DFT (r2SCAN) gives the (001) surface of Pd6Au5Al [Immm] (12.4-Å-thick slab) a WF of 5.2 eV.
DFT-PBEsol predicts that CePtIn [P-62m] has a unit cell dimension a of 7.489 Å, a lattice constant c of 4.058 Å, a ρ of 11.38 g/cm^3, an average nearest-neighbor distance of 2.877 Å and a minimum nearest-neighbour distance of 2.769 Å. Experiment gives it a = 7.653, c = 4.068 Å.
WC predicts that InGa3Al2P6 [C2] has a theoretical minimum direct band gap of 1.517 eV.
DFT (r2SCAN) predicts that Ti2WCu [P4/mmm] has a D(E) averaged from about 0.2 eV below to about 0.2 eV above EF of 0.918 states/eV per atom and a ⟨vF⟩ of 3.485 10⁵ m/s.
DFT (r2SCAN) gives a (10-11) film of Fe4Ni (approximately 8 Å thick, {733} in cubic notation, with manganese replacing the outermost iron) a D(E) averaged from about 0.2 eV below to about 0.2 eV above EF of 0.701 states/eV per atom, a spin polarization near EF of -56.46 % and a max. atomic spin moment ms of 3.948 μ_B.
DFT (r2SCAN) gives a neutral lanthanum monovacancy (V_La) (next to 5 Ga and 2 Sn) in La4Ga3Sn [Pmm2] (32-atom host supercell, chemical potentials taken from the elemental phases) a formation energy E_f of 3.0 eV.
hybrid DFT (HSE06) gives a neutral nitrogen monovacancy (V_N) in Ta5NbN3 [R3] (simulation box of 36 atoms) a D(E) averaged from about 0.4 eV below to about 0.4 eV above EF of 0.363 states/eV per atom.
MACE-MPA-0 (machine-learned potential) predicts that a neutral magnesium monovacancy (V_Mg) (3-fold site) in CaMg2Al2N4 [Cm] (27-atom host supercell, chemical potentials taken from the elemental phases) has a formation energy E_f of 4.0 eV.